When LaMg$_{11}$Zn (C2/m, No. 12) (element: La) is calculated with a learned potential, harmonic, on a structure that the potential relaxed and DFT didn't, the lowest zone-center optical phonon frequency (MLIP, imaginary shown as negative) is 50 cm-1, the ω$_{max}$(Γ) (MLIP, no LO-TO splitting) is 336 cm-1, the lowest vibrational wavenumber among modes that double the unit cell (machine-learned force field, negative when imaginary) is 47 cm-1, the largest imaginary phonon frequency from a machine-learning potential (given as negative, 0 if none) is 0 cm-1, the highest phonon frequency from a machine-learned interatomic potential is 344 cm-1 and the average phonon frequency from a machine-learning interatomic potential is 167 cm-1.

When ZnO$_3$H$_4$ (P1, No. 1) is calculated with a learned potential, harmonic, on a structure that the potential relaxed and DFT didn't, the lowest zone-center optical phonon frequency (MLIP, imaginary shown as negative) is 76 cm-1, the ω$_{max}$(Γ) (MLIP, no LO-TO splitting) is 3780 cm-1, the lowest vibrational wavenumber among modes that double the unit cell (machine-learned force field, negative when imaginary) is 37 cm-1, the largest imaginary phonon frequency from a machine-learning potential (given as negative, 0 if none) is 0 cm-1, the highest phonon frequency from a machine-learned interatomic potential is 3783 cm-1 and the average phonon frequency from a machine-learning interatomic potential is 1043 cm-1.

When LiGeS$_2$ (R$\bar{3}$m, No. 166) is calculated with a learned potential, harmonic, on a structure that the potential relaxed and DFT didn't, the lowest zone-center optical phonon frequency (MLIP, imaginary shown as negative) is 128 cm-1, the ω$_{max}$(Γ) (MLIP, no LO-TO splitting) is 365 cm-1, the lowest vibrational wavenumber among modes that double the unit cell (machine-learned force field, negative when imaginary) is 61 cm-1, the largest imaginary phonon frequency from a machine-learning potential (given as negative, 0 if none) is -92 cm-1 and the highest phonon frequency from a machine-learned interatomic potential is 369 cm-1.

When Zr$_5$AlSi$_2$N (C2/c, No. 15) is calculated with a learned potential, harmonic, on a structure that the potential relaxed and DFT didn't, the lowest zone-center optical phonon frequency (MLIP, imaginary shown as negative) is 58 cm-1, the ω$_{max}$(Γ) (MLIP, no LO-TO splitting) is 582 cm-1, the lowest vibrational wavenumber among modes that double the unit cell (machine-learned force field, negative when imaginary) is 56 cm-1, the largest imaginary phonon frequency from a machine-learning potential (given as negative, 0 if none) is 0 cm-1, the highest phonon frequency from a machine-learned interatomic potential is 582 cm-1 and the average phonon frequency from a machine-learning interatomic potential is 242 cm-1.

We ran a learned potential, harmonic, on a structure that the potential relaxed and DFT didn't on Ta$_3$WOsB$_2$ (Amm2, No. 38) and found that its lowest zone-center optical phonon frequency (MLIP, imaginary shown as negative) is 105 cm-1, its ω$_{max}$(Γ) (MLIP, no LO-TO splitting) is 642 cm-1, its lowest vibrational wavenumber among modes that double the unit cell (machine-learned force field, negative when imaginary) is 56 cm-1, its largest imaginary phonon frequency from a machine-learning potential (given as negative, 0 if none) is 0 cm-1, its highest phonon frequency from a machine-learned interatomic potential is 682 cm-1 and its average phonon frequency from a machine-learning interatomic potential is 279 cm-1.

When Ba$_3$BiRuO$_6$ (R$\bar{3}$c, No. 167) (element: O) is calculated with a learned potential, harmonic, on a structure that the potential relaxed and DFT didn't, the lowest zone-center optical phonon frequency (MLIP, imaginary shown as negative) is -71 cm-1, the ω$_{max}$(Γ) (MLIP, no LO-TO splitting) is 515 cm-1, the lowest vibrational wavenumber among modes that double the unit cell (machine-learned force field, negative when imaginary) is -72 cm-1, the largest imaginary phonon frequency from a machine-learning potential (given as negative, 0 if none) is -72 cm-1 and the highest phonon frequency from a machine-learned interatomic potential is 519 cm-1.

We ran a learned potential, harmonic, on a structure that the potential relaxed and DFT didn't on Sc$_2$MgTiB$_4$N$_2$ (R$\bar{3}$m, No. 166) and found that its lowest zone-center optical phonon frequency (MLIP, imaginary shown as negative) is 147 cm-1, its ω$_{max}$(Γ) (MLIP, no LO-TO splitting) is 821 cm-1, its lowest vibrational wavenumber among modes that double the unit cell (machine-learned force field, negative when imaginary) is 75 cm-1, its largest imaginary phonon frequency from a machine-learning potential (given as negative, 0 if none) is 0 cm-1, its highest phonon frequency from a machine-learned interatomic potential is 832 cm-1 and its average phonon frequency from a machine-learning interatomic potential is 471 cm-1.

We ran a learned potential, harmonic, on a structure that the potential relaxed and DFT didn't on anhydrous calcium sulfate (P6$_2$22, No. 180) and found that its lowest zone-center optical phonon frequency (MLIP, imaginary shown as negative) is 41 cm-1, its ω$_{max}$(Γ) (MLIP, no LO-TO splitting) is 1200 cm-1, its lowest vibrational wavenumber among modes that double the unit cell (machine-learned force field, negative when imaginary) is 26 cm-1, its largest imaginary phonon frequency from a machine-learning potential (given as negative, 0 if none) is 0 cm-1, its highest phonon frequency from a machine-learned interatomic potential is 1265 cm-1 and its average phonon frequency from a machine-learning interatomic potential is 501 cm-1. When CaSO4 (Cmcm) is measured, the highest zone-centre phonon is 1160 cm⁻¹ (Raman).

We ran a learned potential, harmonic, on a structure that the potential relaxed and DFT didn't on Al$_2$VO$_5$ (Pnnm, No. 58) and found that its lowest zone-center optical phonon frequency (MLIP, imaginary shown as negative) is -446 cm-1, its ω$_{max}$(Γ) (MLIP, no LO-TO splitting) is 1029 cm-1, its lowest vibrational wavenumber among modes that double the unit cell (machine-learned force field, negative when imaginary) is -445 cm-1, its largest imaginary phonon frequency from a machine-learning potential (given as negative, 0 if none) is -447 cm-1 and its highest phonon frequency from a machine-learned interatomic potential is 1029 cm-1.

When Ti$_3$Ru$_3$AsP$_2$ (P$\bar{6}$2m, No. 189) is calculated with a learned potential, harmonic, on a structure that the potential relaxed and DFT didn't, the lowest zone-center optical phonon frequency (MLIP, imaginary shown as negative) is 82 cm-1, the ω$_{max}$(Γ) (MLIP, no LO-TO splitting) is 408 cm-1, the lowest vibrational wavenumber among modes that double the unit cell (machine-learned force field, negative when imaginary) is 77 cm-1, the largest imaginary phonon frequency from a machine-learning potential (given as negative, 0 if none) is 0 cm-1, the highest phonon frequency from a machine-learned interatomic potential is 428 cm-1 and the average phonon frequency from a machine-learning interatomic potential is 226 cm-1.

When BaTa2Si4O14 (Cmm2) is calculated with a learned potential, harmonic, on a structure that the potential relaxed and DFT didn't, the lowest zone-center optical phonon frequency (MLIP, imaginary shown as negative) is 10 cm-1, the ω$_{max}$(Γ) (MLIP, no LO-TO splitting) is 1252 cm-1, the lowest vibrational wavenumber among modes that double the unit cell (machine-learned force field, negative when imaginary) is -39 cm-1, the largest imaginary phonon frequency from a machine-learning potential (given as negative, 0 if none) is -39 cm-1 and the highest phonon frequency from a machine-learned interatomic potential is 1313 cm-1.

When Li$_2$CuTiO$_4$ (C2/m, No. 12) is calculated with a learned potential, harmonic, on a structure that the potential relaxed and DFT didn't, the lowest zone-center optical phonon frequency (MLIP, imaginary shown as negative) is -36 cm-1, the ω$_{max}$(Γ) (MLIP, no LO-TO splitting) is 654 cm-1, the lowest vibrational wavenumber among modes that double the unit cell (machine-learned force field, negative when imaginary) is -36 cm-1, the largest imaginary phonon frequency from a machine-learning potential (given as negative, 0 if none) is -36 cm-1 and the highest phonon frequency from a machine-learned interatomic potential is 766 cm-1.

We ran a learned potential, harmonic, on a structure that the potential relaxed and DFT didn't on trifluoramine (P2$_1$3, No. 198) and found that its lowest zone-center optical phonon frequency (MLIP, imaginary shown as negative) is -26 cm-1, its ω$_{max}$(Γ) (MLIP, no LO-TO splitting) is 1049 cm-1, its lowest vibrational wavenumber among modes that double the unit cell (machine-learned force field, negative when imaginary) is -29 cm-1, its largest imaginary phonon frequency from a machine-learning potential (given as negative, 0 if none) is -29 cm-1 and its highest phonon frequency from a machine-learned interatomic potential is 1053 cm-1.

We ran a learned potential, harmonic, on a structure that the potential relaxed and DFT didn't on Sc$_3$Ga$_4$O$_{10}$ (R$\bar{3}$m, No. 166) and found that its lowest zone-center optical phonon frequency (MLIP, imaginary shown as negative) is 50 cm-1, its ω$_{max}$(Γ) (MLIP, no LO-TO splitting) is 681 cm-1, its lowest vibrational wavenumber among modes that double the unit cell (machine-learned force field, negative when imaginary) is 22 cm-1, its largest imaginary phonon frequency from a machine-learning potential (given as negative, 0 if none) is 0 cm-1, its highest phonon frequency from a machine-learned interatomic potential is 684 cm-1 and its average phonon frequency from a machine-learning interatomic potential is 357 cm-1.

We ran a learned potential, harmonic, on a structure that the potential relaxed and DFT didn't on Na$_5$Be$_2$BF$_{12}$ (I4$_1$/acd, No. 142) (element: Na) and found that its lowest zone-center optical phonon frequency (MLIP, imaginary shown as negative) is 58 cm-1, its ω$_{max}$(Γ) (MLIP, no LO-TO splitting) is 1148 cm-1, its lowest vibrational wavenumber among modes that double the unit cell (machine-learned force field, negative when imaginary) is 52 cm-1, its largest imaginary phonon frequency from a machine-learning potential (given as negative, 0 if none) is 0 cm-1, its highest phonon frequency from a machine-learned interatomic potential is 1159 cm-1 and its average phonon frequency from a machine-learning interatomic potential is 360 cm-1.

When Ba2CaAl2TiB2O10F2 (Amm2) is calculated with a learned potential, harmonic, on a structure that the potential relaxed and DFT didn't, the lowest zone-center optical phonon frequency (MLIP, imaginary shown as negative) is 74 cm-1, the ω$_{max}$(Γ) (MLIP, no LO-TO splitting) is 1367 cm-1, the lowest vibrational wavenumber among modes that double the unit cell (machine-learned force field, negative when imaginary) is -74 cm-1, the largest imaginary phonon frequency from a machine-learning potential (given as negative, 0 if none) is -74 cm-1 and the highest phonon frequency from a machine-learned interatomic potential is 1407 cm-1.

We ran a learned potential, harmonic, on a structure that the potential relaxed and DFT didn't on Al$_8$Ti$_3$N$_{12}$ (P31m, No. 157) and found that its lowest zone-center optical phonon frequency (MLIP, imaginary shown as negative) is 75 cm-1, its ω$_{max}$(Γ) (MLIP, no LO-TO splitting) is 863 cm-1, its lowest vibrational wavenumber among modes that double the unit cell (machine-learned force field, negative when imaginary) is 21 cm-1, its largest imaginary phonon frequency from a machine-learning potential (given as negative, 0 if none) is -80 cm-1 and its highest phonon frequency from a machine-learned interatomic potential is 928 cm-1.

We ran a learned potential, harmonic, on a structure that the potential relaxed and DFT didn't on BeO2 (P-6m2) and found that its lowest zone-center optical phonon frequency (MLIP, imaginary shown as negative) is 243 cm-1, its ω$_{max}$(Γ) (MLIP, no LO-TO splitting) is 1147 cm-1, its lowest vibrational wavenumber among modes that double the unit cell (machine-learned force field, negative when imaginary) is -228 cm-1, its largest imaginary phonon frequency from a machine-learning potential (given as negative, 0 if none) is -244 cm-1 and its highest phonon frequency from a machine-learned interatomic potential is 1154 cm-1.

We ran a learned potential, harmonic, on a structure that the potential relaxed and DFT didn't on V$_4$W$_5$O$_{25}$ (I4/m, No. 87) and found that its lowest zone-center optical phonon frequency (MLIP, imaginary shown as negative) is -141 cm-1, its lowest vibrational wavenumber among modes that double the unit cell (machine-learned force field, negative when imaginary) is -141 cm-1, its largest imaginary phonon frequency from a machine-learning potential (given as negative, 0 if none) is -141 cm-1 and its highest phonon frequency from a machine-learned interatomic potential is 1119 cm-1.

We ran a learned potential, harmonic, on a structure that the potential relaxed and DFT didn't on Na$_2$MgMnF$_6$ (Pca2$_1$, No. 29) and found that its lowest zone-center optical phonon frequency (MLIP, imaginary shown as negative) is 59 cm-1, its ω$_{max}$(Γ) (MLIP, no LO-TO splitting) is 524 cm-1, its lowest vibrational wavenumber among modes that double the unit cell (machine-learned force field, negative when imaginary) is 45 cm-1, its largest imaginary phonon frequency from a machine-learning potential (given as negative, 0 if none) is 0 cm-1, its highest phonon frequency from a machine-learned interatomic potential is 546 cm-1 and its average phonon frequency from a machine-learning interatomic potential is 259 cm-1.

When hexagonal gadolinium sesquioxide is calculated with a learned potential, harmonic, on a structure that the potential relaxed and DFT didn't, the lowest zone-center optical phonon frequency (MLIP, imaginary shown as negative) is 107 cm-1, the ω$_{max}$(Γ) (MLIP, no LO-TO splitting) is 482 cm-1, the lowest vibrational wavenumber among modes that double the unit cell (machine-learned force field, negative when imaginary) is 66 cm-1, the largest imaginary phonon frequency from a machine-learning potential (given as negative, 0 if none) is 0 cm-1, the highest phonon frequency from a machine-learned interatomic potential is 580 cm-1 and the average phonon frequency from a machine-learning interatomic potential is 288 cm-1. In experiments on Gd2O3 (Ia-3), the highest zone-centre phonon is 569 cm⁻¹ (powder, Raman).

We ran a learned potential, harmonic, on a structure that the potential relaxed and DFT didn't on SrPb$_3$O (P4/nmm, No. 129) and found that its lowest zone-center optical phonon frequency (MLIP, imaginary shown as negative) is -4 cm-1, its ω$_{max}$(Γ) (MLIP, no LO-TO splitting) is 331 cm-1, its lowest vibrational wavenumber among modes that double the unit cell (machine-learned force field, negative when imaginary) is -20 cm-1, its largest imaginary phonon frequency from a machine-learning potential (given as negative, 0 if none) is -20 cm-1 and its highest phonon frequency from a machine-learned interatomic potential is 455 cm-1.

We ran a learned potential, harmonic, on a structure that the potential relaxed and DFT didn't on Ba$_3$Ir$_2$O$_9$ (P6$_3$/mmc, No. 194) and found that its lowest zone-center optical phonon frequency (MLIP, imaginary shown as negative) is 48 cm-1, its ω$_{max}$(Γ) (MLIP, no LO-TO splitting) is 765 cm-1, its lowest vibrational wavenumber among modes that double the unit cell (machine-learned force field, negative when imaginary) is 24 cm-1, its largest imaginary phonon frequency from a machine-learning potential (given as negative, 0 if none) is 0 cm-1, its highest phonon frequency from a machine-learned interatomic potential is 765 cm-1 and its average phonon frequency from a machine-learning interatomic potential is 314 cm-1.

When Li$_2$Si$_3$B (P6/mmm, No. 191) is calculated with a learned potential, harmonic, on a structure that the potential relaxed and DFT didn't, the lowest zone-center optical phonon frequency (MLIP, imaginary shown as negative) is 76 cm-1, the ω$_{max}$(Γ) (MLIP, no LO-TO splitting) is 796 cm-1, the lowest vibrational wavenumber among modes that double the unit cell (machine-learned force field, negative when imaginary) is -115 cm-1, the largest imaginary phonon frequency from a machine-learning potential (given as negative, 0 if none) is -115 cm-1 and the highest phonon frequency from a machine-learned interatomic potential is 804 cm-1.